Relaxed structures from a DFT study of B on La's site in LaAlO3 (R-3c)

They can include metastable forms and reference structures, such as a clean host or a free molecule. Learned potentials proposed many of the starting structures, and made any amorphous part.

A periodic cell (Al16BLa15O48), relaxed in r2SCAN with forces of up to 0.17 eV/Å left:
80
Lattice="-5.3688 3.0997 8.7405 -5.3688 -3.0997 -8.7405 0 -6.1993 8.7405" pbc="T T T"
Al -5.379 -6.151 -4.385
Al -2.725 -1.583 -4.398
Al -8.088 -1.529 -4.25
O -5.42 -4.627 -3.311
O -4.024 -2.208 -3.195
O -6.797 -2.208 -3.084
Al -5.377 -3.102 -2.238
O -3.993 -3.947 -1.179
La -2.713 -1.565 -1.169
La -5.306 -6.162 -1.137
O -6.685 -3.987 -1.091
La -8.052 -1.552 -1.041
O -5.339 -1.645 -0.936
Al -5.368 -0.005 -0.003
O -5.115 -7.555 0.824
O -2.553 -2.898 0.875
O -8 -3.047 1.016
O -9.281 -0.723 1.016
La -5.419 -3.107 1.067
O -6.779 -5.488 1.187
O -4.054 -5.156 1.184
O -6.644 -0.707 1.175
O -3.915 -0.626 1.188
O -1.179 -0.352 1.613
Al -5.289 -6.255 2.131
Al -2.719 -1.671 2.209
Al -8.094 -1.518 2.206
B -1.416 0.357 2.77
O -6.555 -7.614 3.066
O -4.071 -2.479 3.145
O -3.906 -6.919 3.189
O -1.421 -2.553 3.219
O -9.38 -2.459 3.206
O -6.718 -2.41 3.244
La -2.682 -4.705 3.295
La -8.074 -4.579 3.265
La -5.424 -0.014 3.294
O -5.542 -4.871 3.439
O -7.943 -0.074 3.377
O -2.512 -0.152 3.485
Al -5.386 -3.117 4.371
O -7.923 -6.06 5.211
O -5.262 -1.454 5.325
O -2.628 -6.144 5.384
La -8.147 -1.501 5.398
La -5.353 -6.27 5.463
O -9.374 -3.78 5.51
O -4.02 -3.841 5.455
La -2.622 -1.607 5.547
O -6.727 0.829 5.536
O -4.079 0.949 5.549
O -1.324 -3.837 5.56
O -6.707 -3.705 5.581
Al -2.698 -4.665 6.536
Al -8.043 -4.647 6.54
Al -5.389 0.002 6.569
O -9.412 -5.605 7.439
O -6.695 -0.955 7.539
O -6.725 -5.538 7.577
O -4.054 -5.498 7.564
La -5.449 -3.075 7.603
O -4.013 -0.775 7.606
O -1.397 -5.492 7.728
O -2.768 -3.124 7.679
O -8.109 -3.233 7.841
O -5.54 1.47 7.9
Al -8.041 -1.531 8.738
Al -2.698 -1.529 8.746
Al -10.658 -6.131 8.78
La -2.842 -4.512 9.641
O -5.361 -4.542 9.685
La -8.047 -4.696 9.888
O -6.731 -2.223 9.927
O -4.062 -2.217 9.866
La -5.352 0.029 9.895
Al -5.368 -3.096 10.934
O -3.906 -4.015 11.903
O -6.635 -3.989 11.988
O -5.335 -1.67 12.164
La -5.417 -3.079 14.205

A periodic cell (Al16BLa15O48, charge +2), relaxed in r2SCAN with forces of up to 0.17 eV/Å left:
80
Lattice="-5.3688 3.0997 8.7405 -5.3688 -3.0997 -8.7405 0 -6.1993 8.7405" pbc="T T T"
B -4.714 -4.338 -5.014
Al -2.804 -1.652 -4.341
O -4.999 -4.499 -3.536
O -6.797 -2.338 -3.236
O -4.069 -2.005 -3.085
Al -5.352 -3.014 -2.254
La -5.365 -6.151 -1.159
O -6.619 -4.03 -1.224
O -3.973 -3.748 -1.077
La -8.048 -1.553 -1.127
La -2.725 -1.53 -1.102
O -5.574 -1.549 -1.01
O -6.721 -5.679 0.925
O -9.443 -1.071 0.902
O -1.434 -0.571 0.915
O -4.085 -5.329 1.088
O -7.796 -3.165 1.125
La -5.315 -3.032 1.051
O -4.083 -0.894 1.081
O -2.454 -3.076 1.192
O -6.819 -0.568 1.198
O -4.819 -7.714 2.067
Al -8.078 -1.575 2.129
Al -5.506 -6.01 2.206
Al -2.525 -1.399 2.174
O -4.114 -6.97 3.199
La -2.776 -4.645 3.241
O -5.47 -4.485 3.16
O -0.787 -1.776 3.228
La -5.285 0.015 3.247
O -2.827 0.128 3.183
O -6.825 -6.704 3.347
La -8.082 -4.666 3.297
O -9.356 -2.521 3.301
O -3.771 -2.356 3.347
O -6.65 -2.081 3.326
O -8.938 -0.303 3.439
Al -8.028 -7.725 4.346
Al -5.349 -3.07 4.368
O -2.535 -6.151 5.319
O -6.819 0.554 5.318
O -4.148 -4.051 5.416
O -6.82 -3.828 5.402
O -1.482 -3.597 5.39
La -2.674 -1.418 5.422
O -4.101 0.805 5.405
La -5.466 -6.21 5.496
O -9.554 -4.032 5.471
La -7.91 -1.598 5.536
O -5.23 -1.612 5.527
O -8.094 -6.225 5.586
Al -2.717 -4.612 6.506
Al -5.368 -0.025 6.517
Al -8.105 -4.651 6.57
O -5.55 1.573 7.458
O -3.962 -5.553 7.612
O -6.668 -5.305 7.649
O -1.237 -5.197 7.63
O -8.179 -3.069 7.598
La -5.331 -3.113 7.625
O -2.894 -3.072 7.585
O -6.649 -0.852 7.646
O -3.959 -0.609 7.678
O -9.41 -5.388 7.831
Al -5.375 2.928 8.624
Al -5.373 -6.182 8.744
Al -2.67 -1.565 8.698
Al -8.043 -1.536 8.74
La -2.717 -4.667 9.816
La -8.006 -4.62 9.758
O -5.199 -4.636 9.802
O -6.763 -2.46 9.774
La -5.368 -0.039 9.779
O -4.06 -2.203 9.862
Al -5.405 -3.111 10.886
O -6.826 -4.179 11.903
O -5.663 -1.564 11.986
O -4.101 -3.723 12.077
Al -5.42 -0.15 13.106
La -5.406 -3.193 14.142

A periodic cell (Al16BLa15O48, charge -2), relaxed in r2SCAN with forces of up to 0.13 eV/Å left:
80
Lattice="-5.3688 3.0997 8.7405 -5.3688 -3.0997 -8.7405 0 -6.1993 8.7405" pbc="T T T"
Al -5.365 -3.101 -8.675
B -4.979 -2.877 -4.82
Al -5.379 -6.165 -4.39
Al -8.024 -1.58 -4.389
O -4.294 -2.5 -3.732
O -5.557 -4.782 -3.116
O -6.894 -2.376 -3.103
Al -5.447 -3.149 -2.16
O -3.887 -3.795 -1.301
O -5.182 -1.487 -1.279
La -5.391 -6.233 -1.084
La -8.099 -1.553 -1.075
La -2.658 -1.538 -1.061
O -6.599 -3.786 -0.873
O -4.139 -5.426 0.89
O -6.747 -0.906 0.897
O -1.434 -0.848 0.937
O -5.47 -7.703 1.024
O -9.382 -0.834 1.041
La -5.36 -3.103 1.137
O -2.814 -3.133 1.123
O -4.102 -0.821 1.133
O -6.817 -5.46 1.187
O -8.194 -3.17 1.164
Al -5.361 -6.243 2.188
Al -8.085 -1.529 2.19
Al -2.639 -1.523 2.21
O -3.831 -6.839 3.126
O -7.811 0.082 3.149
La -8.068 -4.658 3.246
O -5.246 -4.601 3.202
La -2.675 -4.621 3.249
O -1.349 -2.433 3.207
O -6.622 -2.295 3.19
La -5.328 0 3.241
O -2.746 0.036 3.223
O -6.663 -6.83 3.432
O -9.254 -2.337 3.439
O -3.971 -2.274 3.407
Al -5.368 -3.106 4.365
O -1.428 -4.037 5.305
O -6.799 -3.946 5.307
O -4.188 0.744 5.312
La -5.414 -6.178 5.424
La -8.05 -1.609 5.422
La -2.649 -1.526 5.395
O -8.171 -6.253 5.527
O -9.483 -3.908 5.545
O -4.121 -3.916 5.546
O -5.505 -1.611 5.532
O -2.902 -6.335 5.556
O -6.923 0.687 5.569
Al -8.056 -4.654 6.551
Al -2.698 -4.667 6.561
Al -5.391 -0.01 6.561
O -6.62 -5.396 7.547
O -2.542 -3.033 7.544
O -3.913 -0.744 7.528
O -1.278 -5.432 7.557
O -7.922 -3.047 7.562
O -5.289 1.594 7.571
La -5.351 -3.1 7.665
O -9.323 -5.362 7.756
O -3.94 -5.31 7.833
O -6.584 -0.73 7.835
Al -5.358 -6.199 8.719
Al -2.685 -1.558 8.736
Al -8.045 -1.542 8.722
O -4.125 -2.41 9.65
La -8.121 -4.69 9.849
O -5.532 -4.716 9.914
La -2.593 -4.692 9.912
O -6.825 -2.377 9.933
La -5.36 0.105 9.917
Al -5.367 -3.101 10.918
O -3.926 -3.83 11.913
O -5.225 -1.498 11.927
O -6.567 -3.775 12.228
Al -7.996 -4.618 13.028
La -5.329 -3.082 14.224

A periodic cell (Al16BLa15O48, charge -1, atomic moments summing to 0.6 μB), relaxed in r2SCAN:
80
Lattice="-5.3688 3.0997 8.7405 -5.3688 -3.0997 -8.7405 0 -6.1993 8.7405" pbc="T T T"
B -6.549 -2.825 -5.859
Al -5.382 -6.155 -4.387
Al -2.728 -1.58 -4.401
Al -8.071 -1.549 -4.316
O -5.37 -4.656 -3.277
O -4.009 -2.203 -3.172
O -6.795 -2.217 -3.099
Al -5.38 -3.104 -2.242
O -4.004 -3.925 -1.15
La -2.712 -1.551 -1.161
La -5.33 -6.172 -1.134
O -6.7 -3.991 -1.114
La -8.056 -1.552 -1.058
O -5.376 -1.646 -0.949
Al -2.68 -4.633 -0.006
Al -5.327 -9.246 0.056
O -5.118 -7.564 0.831
O -2.543 -2.896 0.88
O -7.987 -3.043 1.007
O -9.309 -0.75 1.015
La -5.412 -3.104 1.071
O -6.766 -5.471 1.156
O -4.053 -5.16 1.199
O -6.675 -0.684 1.164
O -3.978 -0.654 1.17
O -1.269 -0.351 1.508
Al -5.325 -6.27 2.151
Al -2.702 -1.612 2.2
Al -8.098 -1.517 2.201
O -6.638 -7.523 3.023
O -4.063 -2.482 3.139
O -3.929 -6.906 3.214
O -9.371 -2.478 3.207
O -1.421 -2.542 3.222
O -6.712 -2.393 3.239
La -2.685 -4.69 3.291
La -8.08 -4.588 3.252
La -5.422 -0.012 3.287
O -5.56 -4.85 3.433
O -7.955 -0.073 3.373
O -2.563 -0.134 3.452
Al -5.389 -3.111 4.37
O -7.912 -6.075 5.203
O -5.243 -1.45 5.316
La -5.356 -6.281 5.441
O -2.615 -6.141 5.378
O -4.031 -3.852 5.448
La -8.154 -1.505 5.395
O -9.385 -3.819 5.497
La -2.605 -1.575 5.497
O -6.722 0.822 5.519
O -4.071 0.954 5.547
O -1.341 -3.813 5.555
O -6.723 -3.687 5.58
Al -8.049 -4.653 6.535
Al -2.703 -4.657 6.542
Al -5.389 -0.002 6.562
O -9.41 -5.623 7.448
O -6.711 -0.963 7.519
O -6.724 -5.521 7.569
O -4.051 -5.525 7.553
La -5.429 -3.077 7.603
O -4.021 -0.77 7.609
O -1.387 -5.47 7.701
O -2.793 -3.141 7.7
O -8.138 -3.234 7.831
O -5.556 1.463 7.877
Al -5.376 -6.201 8.728
Al -2.704 -1.54 8.74
La -2.792 -4.57 9.72
O -5.357 -4.539 9.674
La -8.073 -4.693 9.887
O -6.734 -2.226 9.906
O -4.061 -2.201 9.882
La -5.354 0.046 9.898
Al -5.377 -3.094 10.921
O -3.967 -3.989 11.918
O -6.664 -3.99 11.961
O -5.374 -1.666 12.156
La -5.412 -3.081 14.202

A periodic cell (Al16BLa15O48, charge +1, atomic moments summing to 0.9 μB), relaxed in r2SCAN with forces of up to 0.22 eV/Å left:
80
Lattice="-5.3688 3.0997 8.7405 -5.3688 -3.0997 -8.7405 0 -6.1993 8.7405" pbc="T T T"
Al -2.724 -1.577 -4.394
Al -8.088 -1.532 -4.254
O -5.417 -4.615 -3.33
O -4.018 -2.202 -3.184
O -6.792 -2.199 -3.087
Al -5.375 -3.079 -2.234
O -4.003 -3.956 -1.185
La -2.716 -1.56 -1.163
La -5.305 -6.186 -1.116
O -6.683 -3.986 -1.108
La -8.054 -1.532 -1.046
O -5.342 -1.647 -0.935
Al -5.367 -0.008 0
O -5.108 -7.56 0.832
O -2.559 -2.912 0.88
O -7.998 -3.048 1.009
O -9.286 -0.727 1.02
La -5.413 -3.103 1.078
O -6.776 -5.484 1.183
O -4.056 -5.159 1.177
O -6.645 -0.706 1.181
O -3.918 -0.628 1.188
O -1.185 -0.357 1.604
Al -5.294 -6.258 2.134
Al -2.721 -1.669 2.207
Al -8.086 -1.512 2.206
B -1.421 0.364 2.757
O -6.56 -7.604 3.061
O -3.91 -6.912 3.196
O -1.414 -2.556 3.217
O -9.38 -2.453 3.206
O -4.071 -2.476 3.152
O -6.722 -2.41 3.244
La -2.68 -4.71 3.299
La -8.076 -4.589 3.263
La -5.411 -0.001 3.287
O -5.539 -4.864 3.432
O -7.939 -0.073 3.381
O -2.51 -0.151 3.476
Al -5.389 -3.114 4.373
Al -0.01 -3.083 4.351
O -7.928 -6.064 5.218
O -5.274 -1.455 5.328
O -2.627 -6.144 5.39
La -8.121 -1.503 5.409
La -5.349 -6.265 5.461
O -9.376 -3.771 5.513
O -4.024 -3.842 5.456
La -2.653 -1.613 5.545
O -6.731 0.825 5.54
O -4.078 0.94 5.549
O -1.318 -3.822 5.565
O -6.707 -3.716 5.579
Al -8.043 -4.652 6.541
Al -2.696 -4.66 6.538
Al -5.388 -0.001 6.571
O -9.417 -5.596 7.443
O -6.697 -0.948 7.545
O -6.717 -5.534 7.577
O -4.058 -5.498 7.56
La -5.444 -3.073 7.614
O -4.008 -0.772 7.604
O -1.4 -5.492 7.73
O -2.77 -3.123 7.679
O -8.098 -3.233 7.831
O -5.532 1.472 7.896
Al -8.037 -1.541 8.734
Al -2.703 -1.54 8.742
Al -10.664 -6.131 8.783
La -2.853 -4.515 9.644
O -5.366 -4.544 9.682
La -8.029 -4.69 9.88
O -6.732 -2.225 9.931
O -4.061 -2.217 9.869
La -5.356 0.019 9.882
Al -5.368 -3.1 10.933
O -3.907 -4.013 11.903
O -6.639 -3.992 11.987
O -5.336 -1.672 12.161
La -5.418 -3.089 14.206

A periodic cell (Al16BLa15O48, charge -1, atomic moments summing to 0.6 μB), relaxed in r2SCAN with forces of up to 0.22 eV/Å left:
80
Lattice="-5.3688 3.0997 8.7405 -5.3688 -3.0997 -8.7405 0 -6.1993 8.7405" pbc="T T T"
Al -5.372 -3.105 -8.699
B -4.528 -3.171 -4.518
Al -8.001 -1.568 -4.405
O -5.05 -4.333 -3.699
O -4.194 -2.171 -3.407
O -6.848 -2.301 -3.118
Al -5.409 -3.071 -2.17
O -6.61 -4.144 -1.258
O -3.942 -3.848 -1.256
La -5.351 -6.249 -1.074
La -8.081 -1.535 -1.1
La -2.663 -1.512 -1.078
O -5.461 -1.648 -0.961
O -5.27 -7.655 0.948
O -7.824 -3.027 0.925
O -2.637 -3.037 0.95
O -9.379 -0.856 0.985
O -1.456 -0.695 0.985
O -6.758 -5.459 1.093
O -4.106 -5.256 1.067
La -5.357 -3.106 1.11
O -4.083 -0.778 1.126
O -6.783 -0.54 1.254
Al -5.362 -6.242 2.188
Al -8.134 -1.58 2.171
Al -2.627 -1.525 2.174
O -9.359 -2.67 3.059
O -3.877 -6.797 3.198
La -8.047 -4.706 3.219
La -2.685 -4.609 3.246
O -4.011 -2.434 3.193
O -1.363 -2.45 3.186
O -6.713 -6.964 3.254
O -5.47 -4.655 3.307
O -6.717 -2.244 3.286
O -2.821 -0.062 3.343
La -5.3 -0.018 3.255
O -8.546 -0.169 3.527
Al -2.666 -7.683 4.34
Al -5.35 -3.094 4.354
La -5.436 -6.182 5.373
O -8.021 -6.111 5.364
O -2.505 -6.124 5.356
O -4.024 -3.902 5.446
O -5.247 -1.504 5.382
La -2.659 -1.498 5.39
O -4.115 0.933 5.449
O -9.41 -3.781 5.492
O -6.691 -3.78 5.527
La -7.931 -1.639 5.523
O -6.834 0.694 5.482
O -1.322 -3.58 5.555
Al -2.676 -4.632 6.546
Al -5.356 0 6.533
Al -8.049 -4.651 6.552
O -4 -5.615 7.52
O -9.379 -5.532 7.571
O -6.687 -5.461 7.601
O -1.291 -5.377 7.585
O -6.62 -0.947 7.61
O -3.934 -0.727 7.567
O -8.11 -3.173 7.734
La -5.312 -3.127 7.667
O -5.48 1.5 7.663
O -2.836 -3.193 7.76
Al -5.365 -6.185 8.735
Al -8.049 -1.553 8.725
Al -2.673 -1.557 8.706
O -5.218 -4.548 9.675
La -8.122 -4.655 9.835
La -5.395 0.071 9.822
La -2.591 -4.687 9.891
O -6.789 -2.351 9.906
O -4.101 -2.099 9.877
Al -5.374 -3.115 10.904
O -6.669 -4.181 11.904
O -3.981 -3.873 11.932
O -5.515 -1.713 12.181
Al -5.345 0.031 13.011
La -5.335 -3.093 14.212

A periodic cell (Al16BLa15O48, charge -1, atomic moments summing to 0.6 μB), relaxed in r2SCAN with forces of up to 0.11 eV/Å left:
80
Lattice="-5.3688 3.0997 8.7405 -5.3688 -3.0997 -8.7405 0 -6.1993 8.7405" pbc="T T T"
Al -5.365 -3.1 -8.682
B -5.075 -3.366 -4.39
Al -8.025 -1.57 -4.391
O -4.282 -2.489 -3.658
O -5.518 -4.42 -3.565
O -6.845 -2.225 -3.05
Al -5.425 -3.055 -2.073
O -3.942 -3.938 -1.359
La -8.122 -1.519 -1.059
O -5.132 -1.542 -1.129
La -2.637 -1.522 -1.054
La -5.387 -6.244 -1.047
O -6.6 -3.902 -0.999
O -4.127 -5.402 0.937
O -6.739 -0.86 0.936
O -1.437 -0.805 0.947
O -5.481 -7.678 0.983
O -2.868 -3.065 1.008
O -8.165 -3.114 1.059
O -9.384 -0.772 1.074
O -6.79 -5.391 1.21
La -5.368 -3.097 1.15
O -4.089 -0.708 1.213
Al -5.36 -6.25 2.195
Al -8.079 -1.528 2.178
Al -2.632 -1.53 2.203
O -3.857 -6.901 3.102
O -1.317 -2.531 3.089
La -8.047 -4.673 3.233
O -6.626 -2.367 3.157
O -7.817 0.016 3.221
La -5.334 0.015 3.237
O -5.24 -4.655 3.28
La -2.693 -4.647 3.254
O -2.661 -0.051 3.348
O -6.669 -6.878 3.392
O -9.267 -2.372 3.363
O -3.956 -2.336 3.361
Al -5.36 -3.111 4.358
O -6.79 -3.896 5.345
La -5.418 -6.194 5.403
O -8.243 -6.145 5.41
O -1.41 -3.84 5.367
La -7.967 -1.61 5.427
O -5.471 -1.542 5.439
La -2.739 -1.517 5.409
O -4.162 0.8 5.357
O -2.896 -6.255 5.478
O -4.106 -3.837 5.581
O -9.503 -3.713 5.621
O -6.906 0.763 5.597
Al -8.063 -4.639 6.55
Al -2.7 -4.644 6.567
Al -5.391 0.002 6.553
O -6.636 -5.504 7.482
O -1.277 -5.474 7.508
O -3.931 -0.804 7.496
O -5.285 1.541 7.644
O -9.337 -5.393 7.715
O -7.881 -3.122 7.671
La -5.352 -3.117 7.682
O -2.554 -3.105 7.659
O -3.951 -5.353 7.793
O -6.613 -0.776 7.76
Al -5.358 -6.192 8.727
Al -2.686 -1.564 8.731
Al -8.051 -1.547 8.722
O -4.125 -2.345 9.704
O -5.574 -4.636 9.809
La -8.121 -4.696 9.858
La -2.604 -4.695 9.9
La -5.349 0.072 9.864
O -6.8 -2.253 9.986
Al -5.372 -3.102 10.922
O -3.94 -3.947 11.846
O -5.186 -1.6 12.065
O -6.59 -3.83 12.179
Al -8.047 -4.648 13.02
Al -5.366 -0.014 13.024
La -5.357 -3.097 14.214

A periodic cell (Al40BLa39O120), relaxed in r2SCAN:
200
Lattice="-2.6844 -4.6495 13.1107 8.0532 7.7492 8.7405 -13.4219 1.5498 4.3702" pbc="T T T"
O -1.202 -0.343 1.585
B -1.42 0.37 2.745
O -1.161 1.682 3.07
O 1.486 2.437 3.219
O -2.54 -0.125 3.441
Al -8.029 1.54 4.382
Al -2.7 1.564 4.486
O -2.508 3.207 5.258
O 2.808 3.159 5.386
La -2.59 -1.601 5.539
O -6.731 0.733 5.5
O -9.383 0.884 5.509
O -4.081 0.926 5.49
La 0.07 3.025 5.48
La -5.385 3.104 5.498
O -1.442 0.832 5.645
O 1.354 0.924 5.579
Al 0.004 -0.004 6.517
Al -10.756 0.022 6.574
Al -5.354 -0.014 6.559
Al -2.66 4.644 6.554
Al 2.695 4.636 6.562
O -6.656 -0.959 7.582
O -1.293 -0.919 7.63
O -9.333 -0.771 7.616
O -3.967 -0.76 7.621
O -9.289 3.73 7.632
O -3.936 3.665 7.573
O 1.409 3.713 7.608
O -6.612 3.916 7.601
O -1.267 3.875 7.578
O 4.09 3.888 7.608
La 5.346 6.191 7.581
O -10.682 1.492 7.725
La -8.066 1.531 7.659
O -5.466 1.467 7.749
La -2.649 1.525 7.706
O -0.058 1.466 7.787
O 2.616 6.119 7.772
Al -10.756 3.069 8.722
Al -5.346 3.091 8.744
Al 0.013 3.094 8.746
Al -2.667 -1.556 8.76
O -7.9 0.059 9.747
O -5.197 4.725 9.734
O 0.115 4.72 9.731
O -13.375 -0.002 9.832
La -5.361 -0.001 9.837
La 0.027 0 9.827
La -10.837 0.056 9.753
O -2.573 0.062 9.766
La -8.062 4.628 9.827
La 2.661 4.624 9.829
O -1.365 -2.346 9.874
O -4.041 -2.199 9.909
O -9.422 2.307 9.896
O -4.082 2.28 9.9
O 1.311 2.334 9.914
O -6.75 2.503 9.888
O -1.393 2.488 9.881
La -2.671 4.653 9.853
O -1.35 6.955 9.866
O 4.109 7.049 9.908
O 1.36 7.104 9.914
Al -8.046 1.552 10.926
Al -2.673 1.553 10.944
Al 0.013 6.188 10.929
Al 5.353 6.073 10.953
Al -5.369 6.204 10.963
O -6.655 5.226 11.934
O 4.034 5.288 11.933
O -5.505 -1.574 12.049
La -13.389 -1.538 12.013
La -8.12 -1.522 11.957
La -2.634 -1.539 12.004
O -9.335 0.608 11.969
O -3.945 0.61 12.014
O 1.415 0.588 11.965
O -12.027 0.767 11.982
O -6.641 0.827 11.972
O -1.26 0.818 11.972
La -10.723 3.078 12.004
La -5.364 3.112 12.02
La 0.016 3.094 12.036
O -1.293 5.272 11.967
O 1.385 5.421 11.987
O -3.98 5.476 12.015
La 2.642 7.726 12.035
O -4.036 -3.864 12.098
O -0.116 -1.634 12.14
O -8.157 3.021 12.147
O -2.795 3.044 12.11
La -2.652 7.745 12.052
O -0.054 7.678 12.101
O -10.822 -1.649 12.158
O 2.591 3.012 12.152
O -5.605 7.694 12.24
Al -10.73 0.002 13.115
Al -5.365 0.026 13.103
Al 0.017 -0.004 13.121
Al -2.675 4.646 13.124
Al 2.695 4.647 13.126
Al -8.027 4.663 13.111
La -5.531 -2.956 14.002
O -2.388 -2.932 13.969
O -7.879 6.359 14.024
O -7.989 -3.013 14.078
O -10.613 1.649 14.087
O -5.27 1.609 14.121
O 0.175 1.626 14.101
O -2.543 6.231 14.143
O 2.833 6.266 14.103
O -3.955 8.467 14.118
O -6.761 -0.638 14.232
La 2.698 1.541 14.217
La -8.058 1.557 14.198
La -2.678 1.564 14.205
O -1.377 3.811 14.238
O 4.01 3.858 14.244
La -0.01 6.203 14.226
O -4.112 -0.884 14.294
O -9.442 -0.768 14.283
O -12.107 -0.597 14.287
O -1.401 -0.521 14.275
O -6.746 3.88 14.27
O -4.064 4.021 14.266
O 1.316 4.046 14.289
O -9.41 4.08 14.295
La -5.304 6.225 14.268
Al -13.403 -1.557 15.301
Al -8.052 -1.551 15.302
Al -2.599 -1.612 15.253
Al -10.72 3.101 15.309
Al -5.355 3.102 15.304
Al 0.012 3.082 15.3
O -14.728 -2.53 16.245
O -6.56 -2.389 16.285
O -1.295 2.084 16.318
O -6.664 2.175 16.348
O -9.332 2.309 16.337
O -3.966 2.285 16.329
O -6.753 6.795 16.342
O -3.954 6.784 16.344
O -9.304 -2.495 16.351
O -12.007 -2.31 16.356
La -10.737 -0.007 16.403
La 0.029 -0.031 16.393
La -5.383 0.053 16.378
O 1.402 2.363 16.37
La -8.021 4.609 16.428
La 2.695 4.641 16.386
La -2.685 4.652 16.398
O -2.895 -0.215 16.543
O -8.104 -0.104 16.508
O -5.418 4.541 16.52
O -0.138 4.552 16.494
O 5.277 4.586 16.482
Al -16.017 -3.042 17.53
Al -8.045 1.531 17.496
Al -2.69 1.51 17.49
Al 2.702 1.549 17.48
Al -5.368 6.231 17.475
Al 0 6.191 17.479
O -2.554 3.168 18.448
O -10.597 -1.498 18.494
O -7.95 3.146 18.495
O 2.826 3.151 18.506
La -13.399 -1.605 18.643
O -12.123 0.734 18.632
O -6.754 0.745 18.643
O -1.39 0.738 18.63
O -9.438 0.917 18.62
O 1.306 0.93 18.632
La -5.36 3.126 18.59
La -0.018 3.096 18.559
O -4.052 5.411 18.627
O 1.309 5.375 18.579
O -1.375 5.588 18.649
O -4.077 0.979 18.663
O -6.731 5.519 18.66
Al 2.687 4.645 19.639
Al -10.72 -0.004 19.676
Al -8.042 4.631 19.686
Al -2.681 4.645 19.662
La -2.684 1.539 20.75
O -9.346 3.724 20.71
O -3.987 3.692 20.678
O 1.36 3.748 20.687
O -1.312 3.853 20.712
La -8.038 1.546 20.775
O -6.676 3.87 20.758
O -10.822 1.491 20.854
O -5.489 1.455 20.907
Al -0.001 3.094 21.847
Al -5.355 3.1 21.872
O -5.2 4.727 22.831
La -2.676 4.645 22.947
O -9.421 2.299 22.993
La -8.031 4.656 22.953
O -6.745 2.523 23.079
